DFT results

Task: estimate the GGA-PBEsol result for a (11-20) slab of C₂NbSi (space group R3m, #160) (4.8 Å film).
Answer: density of states at the Fermi energy 0.248 states/eV per atom

Task: estimate the PET-MAD-S 1.6+D3(BJ) (machine-learned potential) result for a Mg atom occupying an As lattice site (Mg_As) (next to 6 Te) in As₂Te₃ (space group C2/m, #12) (1 in 12).
Answer: energy of substitution -1.9 eV

Q: What does r²SCAN give for a neutral Cr vacancy defect (Vac_Cr) in AlCrMo (space group I4mm, #107) (27-atom cell, from the pure elements) (remark: doubtful: it includes the strain energy of another functional's geometry)?
A: The ΔE_f is 1.5 eV.

Task: estimate the GGA-PBEsol result for Cu₃In₂O₆Y (space group C2/m, #12).
Answer: ΔH_f -1.6 eV/atom

Task: estimate the GGA-PBE result for a (010) slab of P₂TaV (space group Imm2, #44) (6.6 Å film).
Answer: vacuum work function 4.8 eV

Task: estimate the DFT-LDA result for a 2D form of MoReS₂Se₂ (space group Cm, #8) (1 layer).
Answer: density of states N(E) averaged over approximately E_F ± 0.2 eV 0.481 states/eV per atom

Q: What does GGA-PBEsol give for NbV (space group Pm-3m, #221)?
A: The compression modulus is 186 GPa.
When NbV (alloy, Im-3m) is measured, the bulk modulus is 153.8 GPa (from elastic constants measured by in-situ neutron diffraction).

Q: What does GGA-PBEsol give for AgGaO₂ (space group I-42d, #122)?
A: The a is 5.056 angstrom, the c is 8.379 angstrom, the density is 6.498 g cm⁻³, the average nearest-neighbor distance ⟨d_NN⟩ is 1.974 angstrom and the shortest interatomic contact is 1.850 angstrom.

Q: What does GGA-PBEsol give for a B atom occupying a Si lattice site (B_Si) in GeN₂OSi (space group P2₁, #4) (16.7% B)?
A: The net μ_spin per cell is 1 μB and the maximum site-projected spin moment is 0.212 μB.

Q: What does GGA-PBE give for a (100) slab of MnTa (space group Cmmm, #65) (11.1 Å film)?
A: The specific surface energy is 2.3 J/m².

Task: estimate the r²SCAN result for a (11-20) slab of wurtzite InSb (space group P6₃mc, #186) (6.9 Å film).
Answer: specific surface energy 0.4 J/m²

Task: estimate the r²SCAN result for Ge₂LuNbO₈ (space group I-4m2, #119) (remark: doubtful).
Answer: directional harmonic mean hole mass ⟨1/m_h*⟩⁻¹ 1.417 m₀

Task: estimate the HSE result for GaInO₃ (space group R3c, #161).
Answer: computed band gap E_g 3.4 eV
Experimentally, GaInO3 (β-Ga2O3 type, C2/m) has a band gap of 3.3 eV (approximate).

Task: estimate the r2SCAN+D3(BJ)-ATM result for neutral interstitial H (Hᵢ) in wurtzite AlN (36-atom cell).
Answer: computed largest gap near E_F 1.865 eV and computed E_LUMO − E_HOMO 0.838 eV
In experiments on undoped AlN (adamantine, P63mc), the band gap is 6.2 eV (300 K).

Task: estimate the B3LYP result for AlF₈ScTl₂ (space group I4/mmm, #139).
Answer: computed band gap E_g 6.1 eV

Task: estimate the r²SCAN result for Cd₄F₃H₅ (space group P-43m, #215) (remark: doubtful: the cell and its end members may not have kept one structure).
Answer: mixing energy relative to CdF₂ and CdH₂ in the Fm-3m structure -18.05 meV/atom

Task: estimate the r²SCAN result for a 2D form of ordered W₀.₅Mo₀.₅O₃ (space group Pm, #6) (1 layer) (remark: doubtful: it includes the strain energy of another functional's geometry).
Answer: ΔH_f -2.1 eV/atom

Task: estimate the PET-OMAD-S (machine-learned potential) result for ordered Hf₀.₅Ti₁.₅N (space group Amm2, #38).
Answer: compression modulus 194 GPa

Task: estimate the GGA-PBE result for an As atom occupying a S lattice site (As_S) (3-fold site) in a sheet of ordered Bi₂S₁.₅Te₁.₅ (1 in 6).
Answer: a 4.206 angstrom, b 7.299 angstrom, thickness d from the bottommost to the topmost atom 7.874 angstrom, mean distance between the dopant and its 3 nearest neighbours 2.835 angstrom and relative variation of the area per atom -0.040 %

Q: What does PET-OMat-S (machine-learned potential) give for a (100) slab of Cu3Ti-type Cu₃Sn (6.4 Å film)?
A: The specific surface energy is 1.0 J/m².

Task: estimate the r²SCAN result for a (010) slab of ordered Zr₀.₅Ti₀.₅Si₂ (space group Pmmn, #59) (5.4 Å film) (remark: doubtful: it includes the strain energy of another functional's geometry).
Answer: specific surface energy 1.7 J/m²

Task: estimate the GGA-PBE result for ClHfN (space group Pmmn, #59).
Answer: computed min. direct gap 2.208 eV
When ClHfN (R-3m) is measured, the smallest direct gap is 4.0 eV (powder, optical spectroscopy).

Q: What does PET-OMat-S (machine-learned potential) give for ordered Sn₀.₂₅Ge₀.₃₇₅Si₀.₃₇₅ (space group P3m1, #156)?
A: The elastic stiffness coefficient c44 is 31.21 GPa, the Hill-averaged Poisson ratio is 0.241 and the Vickers hardness (empirical model) is 5.449 GPa.

Task: estimate the MACE-MPA-0 (machine-learned potential) result for Pt substituting for Rh in Ru3RhAl4 (space group Im-3m) (1 in 4).
Answer: energy of substitution -0.3 eV